Calculated properties

According to r2SCAN+rVV10, Mn₃Cr₂Te₈(101̄1) (P3̄m1) (outermost layer 2 Te, subsurface MnCr) has a WF of 5.07 eV.
At the r2SCAN level, LaNiBN (P4/nmm) shows a volume per atom of 13.0 A^3/atom. Experimentally, it has a volume of 13.29 Å³/atom (diffraction).
According to r2SCAN, CsCO₂N₆(010) (P2₁/c) (outermost layer O, subsurface CsN) has an outward shift δz of outer O atoms with respect to mid-slab of 0.05 Å.
According to r2SCAN, Zn₂Ge₃O₈(100) (P4₃32) (outermost layer a half layer of Zn, subsurface Ge₃O₈, 2 Zn, Ge₃O₈, 2 Zn, Ge₃O₈, 2 Zn and Ge₃O₈) has a surface formation energy of 1.16 J m⁻².
According to r2SCAN with HSE06 band edges, interstitial O in Bi2PdZrO6 (C2) (in the growth that favours it most) (remark: further charges may be stable) has a formation energy (E_F = E_g/2) of 0.69 eV.
According to r2SCAN, BaMo6S8 (R-3) has a net magnetic moment μ of 0.13 Bohr magnetons per atom.
At the r2SCAN with HSE06 band edges level, Li on Be's site in Be2GeSiP4 (I-4) (site 2c at 0 0.5 0.25) shows a (-/0) defect level above the top of the valence band of 0.06 eV and a (-/0) defect level below the bottom of the conduction band of 1.52 eV.
At the r2SCAN with HSE06 band edges level, S on Cd's site in CdBeS2 (Pna21) (in the growth that favours it most) shows a formation energy in the +2 charge state with the Fermi level at the valence band maximum of 0.92 eV, a formation energy in the +1 charge state with the Fermi level at the valence band maximum of 1.11 eV, a formation energy in the 0 charge state with the Fermi level at the valence band maximum of 2.08 eV, a formation energy in the -1 charge state with the Fermi level at the valence band maximum of 4.00 eV and a formation energy in the -2 charge state with the Fermi level at the valence band maximum of 6.21 eV.